- ordered Ti2CS0.5Se0.5(11-20) surface (P-6m2), 4.8 Å thick film: DFT-LDA (remark: doubtful: it includes the strain energy of another functional's geometry) γ_surf 2.5 J/m^2
- anti-K2NiF4-type Ca4Bi2O: rMS-RPBEl theoretical largest energy gap near the Fermi level 0.957 eV, theoretical E_LUMO − E_HOMO 0.957 eV
- TiTa2NbC4 (P4mm), (110) surface, 6.6 Å film: HSEsol (remark: doubtful) N(E) within ~0.2 eV of EF 0.164 states/eV per atom
- YBiO3 (R3c): GGA-PBEsol theoretical VBM–CBM gap 3.1 eV; vs measured: YBiO3 (defective fluorite-type cubic, Fm-3m): smallest direct gap 3.6 eV (film, spectroscopic ellipsometry and optical transmission)
- ordered Cs0.25Rb0.75GdSe2 (R-3m): r²SCAN hole effective mass (harmonic mean over directions) 0.442 mₑ, VRH shear modulus G 23.00 GPa, Young's modulus (Voigt–Reuss–Hill average) 57.36 GPa, C11 72.38 GPa, C12 20.06 GPa, C13 22.02 GPa
- Sb2S3, neutral v_Sb (site 2 of 2) in a sheet, 30-site supercell: SOGGA work function φ 5.3 eV
- Ag3Cl4F2 (Imm2): DFT-LDA theoretical VBM–CBM gap 0.0 eV
- Ca2Zn3In (Cm): GGA-PBEsol N(E) within ~0.2 eV of EF 0.484 states/eV per atom, VRH shear modulus G 29.14 GPa, Young's modulus (Voigt–Reuss–Hill average) 73.31 GPa, Poisson's ratio (Hill) 0.258, vL (polycrystal) 4.226 km/s, vt (polycrystal) 2.413 km/s
- W3MoS7Se (Pm): r2SCAN+D3(BJ) mean interlayer distance 6.238 Å
- TlGeSbBr6 (P312): GGA-PBEsol (remark: without LO-TO splitting) highest-frequency Γ mode without LO–TO splitting 178 1/cm
- CrAl2 (I41/amd), (001) surface, 17.3 Å film: HISS net spin moment 1.2 μ_B/atom
- Ba2Cu2Cr2Te5S (Pm): GGA-PBEsol theoretical VBM–CBM gap 0.0 eV
- Li2Sb (P31c), Cu substituting for Li (13-fold site), 1 in 36: r2SCAN+D3(BJ) (remark: doubtful) substitution energy E_sub 1.7 eV
- Ca2BiF (P4/nmm): optB88-vdW lowest zone-centre optic mode frequency (negative when imaginary) 50.49 1/cm
- Fe2MnSnN (P4/mmm), Cu_Fe, on 1 of 12 sublattice sites: WC (remark: doubtful: it includes the strain energy of another functional's geometry) substitution energy E_sub 1.2 eV
- TaTi3Si2Ge2 (Pmm2), Nb substituting for Ta, 1 in 4: r²SCAN a-axis lattice constant 3.632 Å, cell length b 4.548 Å, c 7.499 Å, avg. dopant–NN distance (12 neighbors) 2.834 Å, ΔV/V (per-atom volumes) 0.057 %